NaBeSb (space group P-6m2) | hybrid DFT (HSE06) | mean atomic volume: 24 Å³/atom [expt.: NaBeSb (P63/mmc): volume = 23.10 Å³/atom (diffraction)]
YSi2NbO8 (space group I-4m2) | DFT (PBEsol) | mean atomic volume: 11 Å³/atom
Rh4Ni (space group I4/m), pressure: 5 GPa | DFT (r2SCAN) | lowest zone-center optical phonon frequency (negative if imaginary): 161.6 1/cm
Ta5Cr (space group C2/m) | HSEsol | electronic density of states near the Fermi level (within about 0.2 eV): 0.848 states/eV per atom
Sr4TeSe3 (space group R-3m) | GW (G₀W₀@r2SCAN) | computed Eg^dir: 3.801 eV
InAl2NAs2 (space group P3m1), -1.5% biaxial strain in the (0001) plane | PBEsol+D3(BJ) | strain energy per atom: 5.056 meV per atom | direction-averaged in-plane stress σip (positive for tension): -2.769 GPa
CuAu-ordered InGaP2, ε = +1% along [001], all other strain components zero | DD-r2SCANH | computed Eg^dir: 1.729 eV [expt.: unstrained Ga0.5In0.5P (alloy, F-43m): band gap = 1.9 eV (298 K, direct, disordered, lattice-matched to GaAs, spectroscopic ellipsometry)]
Lu3FeSb (space group Pm-3m) | DFT (LDA) | electronic density of states near the Fermi level (within about 0.2 eV): 0.948 states/eV per atom